Q: What does optB86b-vdW on r2SCAN geometries give for vacancy-mediated Ru diffusion in HfN (space group Fm-3m, cubic) (Hf-site substitutional–vacancy pair, vacancy also on the Hf site) (remark: not checked against measurements; a lower path may be missing; activation energies built on it missed their lab check)?
A: The migration barrier (in all three dimensions) is 2.71 eV and the top of the highest hop in which the guest moves (above the lowest guest-vacancy pair) is 2.71 eV.

Q: What does HSE06 on r2SCAN geometries give for a Ga atom (bonded to 4 O; 3.22 Å from the defect) at an O vacancy holding one H (charge +1; as H on metal; the missing O was bonded to 1 In, 1 Ga and 1 Zn; nearest metals Ga at 1.8 Å, Zn at 1.9 Å, In at 2.2 Å, Zn at 3.2 Å and Ga at 3.2 Å) in amorphous InGaZnO4 generated with a cooling rate of 270 K/ps (remark: such values missed their lab check; a learned potential made the glass)?
A: The quadrupole coupling C_Q of ⁷¹Ga is -12.7 MHz.

Task: estimate the r2SCAN + Boltzmann transport with a constant mean free path result for heazlewoodite-type Ni3Se2 (geometry optimized at the r²SCAN level) (remark: this method missed its lab check; the bands' parts of the mean Hall coefficient nearly cancel, so unequal scattering could change even its sign).
Answer: apparent carrier density from the size of the mean Hall coefficient at 295 K 5.56 ×10²² cm⁻³ and Hall mobility at 295 K per nm of mean free path 0.618 cm²/(V s)

Q: What does ωB97M(2) with measured sublimation enthalpies give for the reaction Mo(PhMe)2(g) + 10 CH3OH(g) → Mo(s) + 10 CO(g) + 14 CH4(g) (remark: the same calculation in ωB97M-V missed its lab check)?
A: The reaction enthalpy at 298 K is -3.80 eV.

Q: What does RPBE//r2SCAN+rVV10 give for the reaction C2H5S* → C2H4 + SH* at a full inhibitor layer of ethanethiol (bound by EtSH → C2H5S* + ½ H2; 6.1 per nm²) on bare (111) face of copper (1.48 nm² surface unit cell) (remark: r2SCAN+rVV10 missed its lab check on layers' densities and losses)?
A: The activation barrier is 1.72 eV, the reaction energy (to the adsorbed products) is 0.65 eV, the reaction energy (to the separated products) is 0.54 eV and the desorption energy of the gaseous product is -0.11 eV.

Q: What does transition-state theory on optB88-vdW//r2SCAN+rVV10 give for the reaction C2H5S* → C2H5* + S* at a full inhibitor layer of ethanethiol (bound by EtSH → C2H5S* + ½ H2; 6.1 per nm²) on bare W(110) (1.48 nm² cell) (remark: r2SCAN+rVV10 missed its lab check on layers' densities and losses; other bonds change too; the products may lie far above their lowest places)?
A: The log10 of the reverse rate constant in s⁻¹ (250 °C) is 5.0.

Q: What does r2SCAN+rVV10 give for an N atom (in C11H25HfN3; bonded to 2 C and Hf) of reacted HfCp(NMe2)3 (turned into C11H25HfN3 (with H2 from the slab, on O)) on SiO2(0001) (α-quartz, 9.7 geminal silanols/nm²) (0.70 nm⁻² coverage) (remark: other products may be lower)?
A: The shortest bond length N-C is 1.45 Å, the longest bond length N-C is 1.46 Å, the bond length N-Hf is 2.07 Å and the height above the adsorbate-free surface's top heavy atom is 3.9 Å.

Task: estimate the PBEsol result for the band of the bend of OH bonded to three In (the higher in wavenumber of 2 such; one mode per cell) at the reacting site after the step O-H* + MoO2Cl2 → O-MoO2Cl* + HCl on hydroxylated bixbyite-type In2O3(111) (3.4 bridging OH nm⁻²) (1.8 nm² supercell) (remark: not checked against measurements; noisy force constants; the product may have lower forms).
Answer: infrared intensity (per cell, field normal to the surface) 0.0 km/mol

Q: What does r²SCAN give for an Ir interstitial (Ir_i) in 4H-SiC (space group P63mc, hexagonal) (μ_tot(q = 0) = 1 μB, μ_tot(q = -1) = 0 μB) (remark: such energies were too low in their lab check)?
A: The vertical emission energy if radiative (electron capture at charge 0) is 0.51 eV, the vertical photoionization energy (electron release from charge -1) is 1.45 eV, the vertical emission energy if radiative (hole capture at charge -1) is 1.16 eV and the vertical photoionization energy (hole release from charge 0) is 2.10 eV.

As measured, Ga2IrLi (Fm-3m) has a = 6.032 Å (295 K, powder X-ray diffraction).
Q: What does PBEsol give for Ga2IrLi (space group Fm-3m, cubic)?
A: The lattice constant a is 6.0137 Å.

Task: estimate the RPBE-D3//r2SCAN+rVV10 result for SiI4/hydroxylated m-HfO2(-111), OH density 2.3 nm⁻² terminal and 2.3 nm⁻² bridging (associative (non-dissociative) adsorption at 0.76 nm⁻²) (remark: not checked against measurements; partly dissociated, with a bond stretched by over 18%; at best metastable, as a reacted form is lower in r2SCAN+rVV10).
Answer: adsorption energy (negative if bound) -0.97 eV

Task: estimate the r²SCAN result for H_O (one H on an O site) in amorphous In-Ga-Zn oxide with In:Ga:Zn = 3:1:2 (defect charge -1, H bridging Ga and In at 1.55 and 2.35 Å respectively, H to nearest O 2.57 Å) (remark: a learned potential made the glass; this method's wavenumbers just missed their lab check).
Answer: highest harmonic wavenumber of H 1971 cm-1 and Bader charge of H -0.43 e

Task: estimate the ωB97M-V//ωB97X-D3(BJ) result for the gas-phase reaction HCl + Si(OH)3(Si(OH)3) → SiH(OH)3 + SiCl(OH)3 (second reactant: a molecular model of an oxygen vacancy, which is an Si-Si bond; surface modeled: silica) (remark: not checked against measurements).
Answer: reaction enthalpy at 298 K -124.9 kJ/mol, Gibbs energy of reaction at 100 °C and 1 bar -138.7 kJ/mol, Gibbs energy of reaction at 200 °C and 1 bar -142.9 kJ/mol, Gibbs energy of reaction at 300 °C and 1 bar -146.9 kJ/mol and Gibbs energy of reaction at 400 °C and 1 bar -151.0 kJ/mol

Task: estimate the r2SCAN+rVV10 result for the reaction N-H* + Mo(NtBu)2(NMe2)2 → N-Mo(NtBu)(NHtBu)(NMe2)2* (Mo(NtBu)2(NMe2)2 = bis(tert-butylimido)bis(dimethylamido)molybdenum) on a-Si3N4 with 4.3 NH2/nm² and 4.3 NH/nm² (2.33 nm² surface unit cell) (remark: its edge-sharing tetrahedra may be unusually reactive; one patch of a glass that a learned potential made; the slab has a lower form).
Answer: length of the new H-N bond in the product 1.01 Å and length of the new Mo-N bond in the product 2.06 Å

Task: estimate the PBE0-D3(BJ)//ωB97X-D3(BJ) result for cleavage of the Ni(CO)–PH3 bond in gas-phase Ni(CO)(PH3) (remark: not checked against measurements).
Answer: bond dissociation energy at 0 K 1.56 eV

Q: What does ωB97M-V/SMD//B3LYP-D4 give for the fifth transition state in the aqueous cleavage of the Si-N bond of SiF3-N(SiH3)2 (a cluster model of silicon nitride) by water (helped by ethylenediamine) (3 further explicit waters, etchant at 1 mol/L, associative path; at this point: Si-N breaks)?
A: The Si-N Wiberg bond order (bond to the leaving group) is 0.15, the intrinsic atomic orbital charge on the central Si is 1.95 e and the intrinsic atomic orbital charge on the leaving N is -1.16 e.

Task: estimate the ωB97X-D3(BJ) result for gaseous As(NMe2)2⁺ (singlet, cation of: bis(dimethylamido)arsenic).
Answer: zero-point energy 4.569 eV

Task: estimate the DD-r2SCAN result for a Ta interstitial (Ta_i) in diamond cubic Si (space group Fd-3m, cubic) (μ_tot(q = 0) = 1 μB, μ_tot(q = -1) = 0 μB) (remark: such values missed their lab check).
Answer: vertical emission energy if radiative (electron capture at charge 0) 0.14 eV, vertical photoionization energy (electron release from charge -1) 0.29 eV, vertical emission energy if radiative (hole capture at charge -1) 0.86 eV and vertical photoionization energy (hole release from charge 0) 1.01 eV

Task: estimate the r2SCAN molecular dynamics result for the recoil ejection of O from the surface of bare MgO(100) slab (T = 0 K, cell area A = 1.41 nm², E_recoil = 11.16 eV, outward and ⊥ surface, outermost O bound to 5 substrate Mg atoms, single trajectory).
Answer: greatest force pulling the O back 4.50 eV/Å, rise of the O at the greatest force 1.61 Å, angle of its flight from the normal (as the O comes clear) 0 degrees, kinetic energy of its lateral motion (as the O comes clear) 0.00 eV, kinetic energy of the slab (as the O comes clear) 0.53 eV and largest displacement in the slab (as the O comes clear) 0.36 Å

Q: What does ωB97M-V/C-PCM//B3LYP-D4 give for the aqueous cleavage of the Si-O bond of Si(OH)2-O in the ring Si(OH)2O(Si(OH)2O)2 (a cluster model of strained SiO2) by water (microsolvated by 3 additional waters, in pure water, associative channel) (remark: this method missed its lab check)?
A: The Gibbs energy of the reactant complex relative to the separated reactants (25 °C) is -5.0 kJ/mol, the Gibbs energy of the intermediate relative to the separated reactants (adduct, 25 °C) is 83.6 kJ/mol, the Gibbs energy of the second transition state relative to the separated reactants (Si-O breaks and H transfer, 25 °C) is 88.5 kJ/mol and the Gibbs energy of the product complex relative to the separated reactants (25 °C) is 8.3 kJ/mol.

Task: estimate the rev-vdW-DF2 result for the Al5W(10-12) surface (space group P6322, hexagonal) (outer planes as cut: Al2/Al2/Al2/AlW at depths of 0.0/0.5/1.0/1.5 Å) (remark: not checked against measurements).
Answer: surface energy (at mid-range chemical potentials) 1.68 J/m2, surface energy (Al-poor limit) 1.74 J/m2 and surface energy (Al-rich limit) 1.63 J/m2

Q: What does LDA on r2SCAN+rVV10 geometries give for a shorted FeCAP made of (001)-oriented Pca21 Hf0.5Zr0.5O2 and Mo(110) electrodes (8 cation planes thick, ordered alloy, bcc Mo strained to fit the film, abrupt single-domain model, polarization counted from cubic fluorite, with 1/2 O removed and 1/2 N added for each outermost cation at its top interface, polarized away from the top interface) (remark: the same calculation in HSE06 missed its lab check)?
A: The electron barrier (interface that the polarization points away from) is 1.23 eV, the electron barrier (interface that the polarization points toward) is 1.15 eV, the hole barrier (interface that the polarization points away from) is 2.76 eV and the hole barrier (interface that the polarization points toward) is 2.84 eV.

Task: estimate the harmonic transition-state theory on r2SCAN+rVV10//rev-vdW-DF2 result for the formation of 2 CCC* from open-chain C6* on the Ru(10-15) slab (chain-C6: a chain of bare carbon atoms) (remark: the same calculation in rev-vdW-DF2 missed its lab check on barriers).
Answer: log10 of the forward rate constant in s⁻¹ (200 °C) 0.4, log10 of the forward rate constant in s⁻¹ (300 °C) 2.6, log10 of the forward rate constant in s⁻¹ (400 °C) 4.2 and log10 of the backward rate constant in s⁻¹ (300 °C, per site at unit coverages) 2.6

Task: estimate the PBE0-D3(BJ)//ωB97X-D3(BJ) result for neutral loss of PH3 on electron ionization of gaseous LaCl3(PH3) (products: LaCl3⁺ + PH3 + 2 e⁻) (remark: not checked against measurements).
Answer: thermochemical threshold energy at 0 K 10.64 eV

Q: What does HSE06 on r2SCAN geometries give for an O atom (bonded to 4 In; 2.91 Å from the defect) at interstitial H (charge -1; as a hydroxyl; nearest metals In at 2.6 Å, In at 2.6 Å, In at 2.6 Å, In at 2.8 Å and In at 3.1 Å) in amorphous InGaO_x (In/Ga = 3/1) (remark: such values missed their lab check; a learned potential made the glass; it may ionize in a larger cell; metals trap two of the electrons, and in HSE06 such forms are almost never as stable as charge +1; includes a lasting rearrangement of the glass)?
A: The quadrupole coupling C_Q of ¹⁷O is 2.65 MHz.

Task: estimate the HSE06 ΔSCF result for an N atom (bonded to 3 Ga at 1.88 Å; 5.6 Å from the defect's centre; 0.8 Å into the Al0.25Ga0.75N from the interface at the N face (000-1) of Al0.25Ga0.75N) at an N vacancy (charge -1; 2.3 Å into the amorphous Si3N4 from the interface at the N face (000-1) of Al0.25Ga0.75N) in a stack of Si3N4/Al0.25Ga0.75N stack with interfaces on the polar Al0.25Ga0.75N faces (remark: atoms' shifts narrowly missed their lab check; one small model of the interface; includes a wider rearrangement of the stack; a bond of the stack has broken).
Answer: core-level N 1s binding-energy shift (relative to the mean line inside the Al0.25Ga0.75N without the defect) -0.94 eV

Q: What does ωB97M(2)//PBE0-D3(BJ) give for the gas-phase reaction SiH3(NMe2) + NH3 → SiH2(NH2)(NMe2) + H2?
A: The reaction enthalpy at 298 K is -53.4 kJ/mol.

Task: estimate the rev-vdW-DF2 result for atomic oxygen incorporated interstitially just below the (111)-oriented Rh surface (O: 1.8 at./nm², strongest-binding site ≤ 2.15 Å deep) (remark: this method missed its lab check on pure metals).
Answer: absorption energy (O taken from gaseous H2O minus H2, negative if exothermic) 3.05 eV and energy relative to O on the surface 2.91 eV

Task: estimate the HSE06 on r2SCAN geometries result for an In atom (neighbours O at 2.05, 2.08, 2.16, 2.22 and 2.25 Å; nearest metal Zn at 3.02 Å; 2.57 Å from the defect) at interstitial H (charge +1; as a hydroxyl; nearest metals In at 2.6 Å, Ga at 2.6 Å, In at 2.6 Å, Ga at 2.6 Å and In at 2.9 Å) in amorphous multicomponent oxide with In, Ga and Zn cations in a mole ratio of 2:1:1 (remark: such values missed their lab check, which had only other elements; a learned potential made the glass; includes a lasting rearrangement of the glass; the sign means little, as η is near 1).
Answer: quadrupole coupling C_Q of ¹¹⁵In -334 MHz and field-gradient asymmetry η 0.94

Q: What does r²SCAN give for Be on Hf's site at the I2 stacking fault on (0001) in Hf (space group P63/mmc) (remark: this method missed its lab check)?
A: The change in the fault energy per 1% of sites (estimated for a dilute random solution) is -10.9 mJ/m².

Task: estimate the RPBE//rev-vdW-DF2 result for the AlPd(210) surface (space group P213, cubic) (outer planes as cut: Al/Pd/AlPd/AlPd at depths of 0.0/0.1/0.3/1.8 Å) (remark: not checked against measurements).
Answer: work function 4.10 eV

Task: estimate the rev-vdW-DF2 result for CF3 on Ir(111) with one fcc-hollow O per four surface Ir atoms in a (2×2) arrangement (associative (non-dissociative) adsorption at 0.98 nm⁻²) (remark: a bond of the surface opens).
Answer: shortest bond from adsorbate C to surface O 1.29 Å